First-principles data

Within LDA, ZnSnN2 [R3m] (remark: without LO-TO splitting) is found to have a maximum zone-center phonon frequency (no LO-TO splitting) of 637 cm^-1. Within BLYP, CsCl-type ruthenium aluminide (remark: without LO-TO splitting) is found to have a maximum zone-center phonon frequency (no LO-TO splitting) of 273 cm^-1. tungsten trioxide (WO3) [Pm-3m, cubic] was studied in r2SCAN (remark: without LO-TO splitting), where its maximum zone-center phonon frequency (no LO-TO splitting) equals 588 cm^-1. TaZrN2 [P-6m2, hexagonal] was studied in PET-MAD-S 1.6 (machine-learned potential) (remark: without LO-TO splitting), where its maximum zone-center phonon frequency (no LO-TO splitting) equals 695 cm^-1. SnSi3 [P3m1, trigonal] (+2.4% uniaxial strain along [1-100]) was studied in PBEsol (remark: without LO-TO splitting), where its maximum zone-center phonon frequency (no LO-TO splitting) equals 454 cm^-1. SnSi3C2Ge2 [P3m1] was studied in PBEsol (remark: without LO-TO splitting), where its maximum zone-center phonon frequency (no LO-TO splitting) equals 716 cm^-1. AgCuAl2 [P2/m, monoclinic] (-1.2% biaxial strain in the (001) plane) was studied in EAM (force field) (remark: doubtful: it relaxed to a cell whose proportions differ from the given one's by over 8%; without LO-TO splitting), where its maximum zone-center phonon frequency (no LO-TO splitting) equals 317 cm^-1. BaSrTi2O6 [Amm2] was studied in rigid-ion Morse (force field) (remark: doubtful; without LO-TO splitting), where its maximum zone-center phonon frequency (no LO-TO splitting) equals 697 cm^-1. AuCuInBi [P3m1] was studied in PET-OMat-S (machine-learned potential) (remark: without LO-TO splitting), where its maximum zone-center phonon frequency (no LO-TO splitting) equals 186 cm^-1. Within PET-OMat-S+D3(BJ) (machine-learned potential), W2O3S3 [Cmm2] (remark: doubtful: it relaxed to a cell whose proportions differ from the given one's by over 8%; without LO-TO splitting) is found to have a maximum zone-center phonon frequency (no LO-TO splitting) of 935 cm^-1. Within Stillinger-Weber (force field), Cd2SSe [P3m1, trigonal] (-3% biaxial strain in the (0001) plane) (remark: without LO-TO splitting) is found to have a maximum zone-center phonon frequency (no LO-TO splitting) of 376 cm^-1. LuScO2I2 [P4mm] was studied in SevenNet-l3i5+D3(BJ) (machine-learned potential) (remark: without LO-TO splitting), where its maximum zone-center phonon frequency (no LO-TO splitting) equals 527 cm^-1. CdZnTe2 [P-4m2, tetragonal] was studied in r2SCAN (remark: without LO-TO splitting), where its maximum zone-center phonon frequency (no LO-TO splitting) equals 169 cm^-1. diniobium carbide (Nb2C) [P-3m1, trigonal] (+2.4% biaxial strain in the (0001) plane, other dimensions held) was studied in PBE (remark: without LO-TO splitting), where its maximum zone-center phonon frequency (no LO-TO splitting) equals 566 cm^-1. Within PBE, Li2InAl [Fm-3m, cubic] (remark: without LO-TO splitting) is found to have a maximum zone-center phonon frequency (no LO-TO splitting) of 337 cm^-1. Experimentally, ZrSiO4 (zircon, tetragonal, I41/amd) has a highest zone-centre phonon of 1008 cm⁻¹ (Raman spectroscopy). Within PBE, zirconium silicate (ZrSiO4) [Cmmm, orthorhombic] (remark: without LO-TO splitting) is found to have a maximum zone-center phonon frequency (no LO-TO splitting) of 813 cm^-1.